{"formula": "Hg2 I1 P1", "sg": "#160", "case": "ultrathin sheet, 1-layer-thick film", "xc": "PBE+D3(BJ)", "cleavage energy [J/m^2]": 0.28}
{"formula": "Ga1 Li2 P1 Te1", "sg": "#123", "case": "(1 1 0) surface plane, 7.7-Å-thick slab", "xc": "r2SCAN", "DOS near EF (about ±0.2 eV) [states/eV per atom]": 0.373}
{"formula": "alpha-MoCl3", "sg": "#12", "case": "ultrathin sheet, 2-layer stack", "xc": "LDA", "remark": "doubtful", "work function [eV]": 5.29}
{"formula": "w-BN", "case": "substitutional P impurity at the N site (PN), sublattice concentration 1/18", "xc": "PET-OMat-S+D3(BJ) (machine-learned potential)", "substitution energy E_sub [eV]": 6.43}
{"formula": "Au2 Pd1", "sg": "#139", "case": "(0 0 1) surface plane, 12.1-Å-thick slab", "xc": "PBE", "remark": "doubtful: the k-mesh, or the interpolation on it, may be too coarse", "DOS near EF (about ±0.2 eV) [states/eV per atom]": 0.433}
{"formula": "ordered W0.5Mo0.5O2", "sg": "#65", "case": "(0 1 0) surface plane, 14.0-Å-thick slab", "xc": "r2SCAN", "remark": "doubtful: it includes the strain energy of another functional's geometry", "surface energy σ [J/m^2]": 1.50}
{"formula": "NiAs-type SnCu", "xc": "PBE", "heat of formation [eV atom⁻¹]": -0.03}
{"formula": "ZrVSi", "sg": "P4/nmm", "experiment": "a = 3.695, c = 7.212 Å (diffraction)", "xc": "PBE", "unit-cell edge length a [Å]": 3.689, "c lattice constant [Å]": 7.239, "density ρ [g/cm^3]": 5.741, "nearest-neighbor distance averaged over all atoms [Å]": 2.618, "minimum atomic pair distance r_min [Å]": 2.560}